Calculated properties

rev-vdW-DF2 gives WNbTe4 (P-6m2, No. 187) a lattice constant a of 3.609 Å, a density of 8.277 g/cm³ and a mean distance to the nearest neighbour of 2.770 Å.
revPBE gives NiZr3Si4 (Pm, No. 6) a density of states within about 0.2 eV of the Fermi level of 0.534 states/eV per atom.
r²SCAN predicts that Zn5HgS4Se2 (Cm, No. 8) ((001) in-plane biaxial strain of +0.5%) has a lattice constant a of 20.62 Å, a lattice constant b of 3.924 Å, a lattice constant c of 6.436 Å, a density of 5.190 g/cm³, a mean distance to the nearest neighbour of 2.379 Å and a shortest distance from Hg to its first shell of neighbours of 2.525 Å.
PBEsol gives Mg5S2Se2Te (R3m, No. 160) a density of 3.019 g/cm³, a mean distance to the nearest neighbour of 2.524 Å, a lattice constant a of 4.192 Å, a lattice constant c of 51.08 Å and a mean distance from the Mg site to its 4 nearest neighbours of 2.568 Å.
r²SCAN predicts that Ga2BiN3 (P3m1, No. 156) has an energy of formation of 0.04 eV/atom.
In the lab, ZnSe (F-43m) shows a band gap of 2.7 eV (p-type). PBE gives ZnSe (F-43m, No. 216) (cell parameters taken from ZnS) a computed smallest direct gap of 1.732 eV.
In the lab, unstrained AlSb (F-43m) shows a volume of 28.86 Å³/atom (diffraction). PBE+D3(BJ) gives B3 AlSb (uniaxial strain ε = -0.8% along [110]) a volume of 29.1 Å³/atom.
PET-OMat-S (machine-learned potential) predicts that Sn3Cu5Au4 (P3m1, No. 156) has a lowest optical phonon at the zone centre (negative if imaginary) of -30.57 cm⁻¹.
PBE gives a nanosheet of PbPS3 (in-plane strain: +4%, biaxial) an energy relative to the unstrained cell of 13.53 meV/atom and a mean in-plane stress, positive in tension of 1.224 N/m.
SevenNet-0 (machine-learned potential) predicts that Al3Ni3PtCo (Pm, No. 6) (strained +6.75% in shear between [001] and [010]) has an energy relative to the unstrained cell of 12.66 meV/atom and a shear stress of 4.942 GPa.
r²SCAN predicts that In2CdSiO6 (P-6m2, No. 187) has an energy of formation of -1.73 eV/atom.
PBEsol predicts that Au2Si (P63/mmc) has a volume of 16.9 Å³/atom.
GFN1-xTB (tight binding) predicts that V2Ti3N5 (R-3m, No. 166) (pressurized to 20 GPa) has a volume of 7.7 Å³/atom.
PBE gives Re2YSiC (Cmcm, No. 63) (+2% biaxial strain parallel to (001), zero out-of-plane strain) a density of states within about 0.2 eV of the Fermi level of 0.487 states/eV per atom, an energy relative to the unstrained cell of 17.23 meV/atom and a mean in-plane stress, positive in tension of 8.482 GPa.
PBEsol gives GaAl3O6 (Cm) (-1.5% biaxial strain in the (001) plane) a volume of 9.6 Å³/atom.
PBE predicts that Co12Mo2NbTa (P-6m2, No. 187) ((0001) in-plane biaxial strain of +0.5%) has a lattice constant a of 5.158 Å, a lattice constant c of 8.209 Å, a density of 10.30 g/cm³, a mean distance to the nearest neighbour of 2.496 Å, a shortest distance from Ta to its first shell of neighbours of 2.579 Å and a longest distance from Ta to its first shell of neighbours of 2.584 Å.
r²SCAN predicts that SnSi5 (P3m1, No. 156) ((0001) in-plane biaxial strain of +2.4%) has a lattice constant a of 4.071 Å, a lattice constant c of 9.691 Å, a density of 3.093 g/cm³, a mean distance to the nearest neighbour of 2.401 Å, a shortest distance from Si to its first shell of neighbours of 2.345 Å and a longest distance from Si to its first shell of neighbours of 2.603 Å.
PBEsol predicts that NiPt3Si4 (Pm, No. 6) ((001) in-plane biaxial strain of -2%) has a density of states within about 0.2 eV of the Fermi level of 0.291 states/eV per atom, an energy relative to the unstrained cell of 10.83 meV/atom and a mean in-plane stress, positive in tension of -6.184 GPa.
LAK predicts that Zr2CaPbO6 (P4/mmm, No. 123) has a mean electron mass of 0.71 m_e.
When GaRhLi2 (F-43m) is measured, the volume is 13.72 Å³/atom (diffraction). PBE gives GaRhLi2 (F-43m, No. 216) a volume of 13.6 Å³/atom.
PBEsol gives SnSiO4 (Cmmm) (+1% biaxial strain in the (010) plane) a hole mass (harmonic mean over directions) of 1.345 m_e.
PBE gives W2CrO9 (Cmmm) an energy of formation of -1.82 eV/atom.
PBE+D3(BJ) gives GaBNAs (P-6m2, No. 187) (uniaxial strain ε = +1% along [11-20]) a lattice constant a of 3.294 Å, a lattice constant c of 6.769 Å, a density of 4.395 g/cm³, a mean distance to the nearest neighbour of 1.904 Å, a shortest distance from B to its first shell of neighbours of 1.903 Å and a longest distance from B to its first shell of neighbours of 1.910 Å.
PBE+U predicts that VSr2Na3O6 (Fddd, No. 70) has a lattice constant a of 6.758 Å, a lattice constant b of 9.690 Å and a lattice constant c of 20.58 Å.
PBEsol gives CuNiHf2 (Amm2, No. 38) ((001) in-plane biaxial strain of +0.5%) (remark: doubtful) a strain normal to the (001) plane of -0.526 %.
PBE+U gives cubic FeF3 (Pm-3m, No. 221) ((001) in-plane biaxial strain of +0.8%) a net moment of 1.25 μB/atom.
In experiments on unstrained MgSb2O6 (P42/mnm), the band gap is 4.05 eV (powder, UV-vis diffuse reflectance). GLLB-SC predicts that MgSb2O6 (P42/mnm, No. 136) ((001) in-plane biaxial strain of -1.5%) has a computed smallest direct gap of 3.223 eV.
PBEsol predicts that Nb2MgO6 (Pbcn, No. 60) (strained +2.25% in shear between [100] and [010]) has a hole mass (harmonic mean over directions) of 2.059 m_e, an energy relative to the unstrained cell of 1.225 meV/atom and a shear stress of 1.540 GPa.
PET-OMat-S (machine-learned potential) gives Hf6O (P-31c, No. 163) ((0001) in-plane biaxial strain of +2%) an energy relative to the unstrained cell of 10.87 meV/atom and a mean in-plane stress, positive in tension of 4.183 GPa.
r2SCAN+D3(BJ)-ATM gives Mg2SSe (P-4m2, No. 115) a bulk modulus of 56 GPa.
HSEsol predicts that Zr2TiO6 (I4/mmm) has a computed smallest direct gap of 3.026 eV.
r²SCAN predicts that HfGe3O8 (I4/mmm, No. 139) has an energy of formation of -1.63 eV/atom.